formula	symmetry	case	method	remark	result	experiment
PdNiGeSi	Pmn21	(100) surface, 5.1 Å film	AM05	doubtful: it includes the strain energy of another functional's geometry	γ_surf 1.51 J/m²	-
rhombohedral WTiC₂	R3̄m	-	MACE-MPA-0 (machine-learned potential)	-	volume 10.2 Å³ per atom	-
trigonal GaAlSb₂	P3m1	-	DFT (PBEsol)	-	volume 28.9 Å³ per atom	-
rhombohedral antimony trisulfide (Sb₂S₃)	R3̄m	sheet, N = 3 layers	r²SCAN+D3(BJ)	-	cleavage energy 0.31 J/m²	-
beta-Si3N4	P63/m	neutral Li interstitial, 28-atom cell, Si-rich	r²SCAN+rVV10	doubtful: it includes the strain energy of another functional's geometry	energy of formation 2.44 eV	-
trigonal In₂GaAs₂Sb	P3m1	Hg atom occupying a Ga lattice site, 1-in-4 replacement	PW91	doubtful: it includes the strain energy of another functional's geometry	substitution energy E_sub 0.78 eV	-
monoclinic Cd₃ZnS₂Se₂	Cm	-	DFT (PBEsol)	-	ΔHf -0.62 eV/atom	-
cubic Mg₃CdO₄	P4̄3m	-	PBE+D3(BJ)	-	ΔHf -2.27 eV/atom	-
trigonal Cs₂PtC₂	P3̄m1	-	SevenNet-l3i5 (machine-learned potential)	-	volume 30.2 Å³ per atom	volume 28.71 Å³/atom (diffraction)
orthorhombic dimolybdenum carbide	-	-	DFT (PBE)	-	average DOS within approximately ±0.4 eV of the Fermi level 0.584 states/eV per atom	-
trigonal Cd₃MgZn₂O₆	P31m	-	r2SCAN meta-GGA	-	volume 13.9 Å³ per atom	-
Ga5As4Sb	Imm2	(100) surface, 8.2 Å film	DFT (PBEsol)	-	EA 4.00 eV	-
monoclinic HfSSe	P2₁/m	sheet, N = 2 layers	DFT-LDA	-	EA 5.34 eV	-
rhombohedral Li₅Sn₂ (0001) surface	R3̄m	film thickness 13.2 Å	DFT (PBE)	-	⟨dNN⟩ 2.818 Å; film thickness measured between the outermost atomic centers 12.49 Å; shortest interatomic distance 2.778 Å	-
2H graphite (carbon)	-	O at a substitutional site (site 1 of 2), 1-in-36 replacement	rVV10	-	a 2.471 Å; length of lattice vector c 6.691 Å; mean distance between the dopant and its 3 nearest neighbours 1.497 Å; ΔV/V (per-atom volumes) -0.608 %	-
trigonal Ga₃PAs₂	P3m1	Ge atom occupying a P lattice site (site 1 of 2), 1-in-6 replacement	HSE06 hybrid DFT	-	computed largest spacing between adjacent energy levels near the Fermi level 1.553 eV; computed E_gap (HOMO-LUMO) 0.000 eV	-
tetragonal yttrium oxychloride (100) surface	-	film thickness 3.9 Å	DFT (PBE)	-	⟨dNN⟩ 2.404 Å; film thickness measured between the outermost atomic centers 2.914 Å; shortest interatomic distance 2.167 Å	-
HfSTe	P3m1	sheet, 1 layer	PBE+D3(BJ)	-	work function Φ 4.60 eV	-
elpasolite Rb₂NaYF₆	Fm3̄m	Zr atom occupying an Y lattice site, 1-in-4 replacement	DFT (PBEsol)	-	computed largest spacing between adjacent energy levels near the Fermi level 6.550 eV; computed E_gap (HOMO-LUMO) 0.000 eV	-
H2FeO2	P-3m1	sheet, 3 layers	LDA+U	-	maximum site-projected spin moment 3.587 μ_B	-
orthorhombic Ir₆Pt	Immm	-	DFT (PBEsol)	-	a 2.718 Å; unit-cell edge length b 3.837 Å; length of lattice vector c 19.04 Å	-
Na3Li3Sb2	P3m1	(11-20) surface, 10.1 Å film	HSE06@PBE	-	computed Eg (direct) 1.260 eV	-
rhombohedral BiSbSe₃	R3m	sheet, 1-layer	PBE+D3	-	computed energy gap 0.72 eV	-
indium nitride (InN)	-	(101̄0) facet, film thickness 9.3 Å	r2SCAN meta-GGA	-	EA 4.75 eV	InN (P63mc): electron affinity 5.8 eV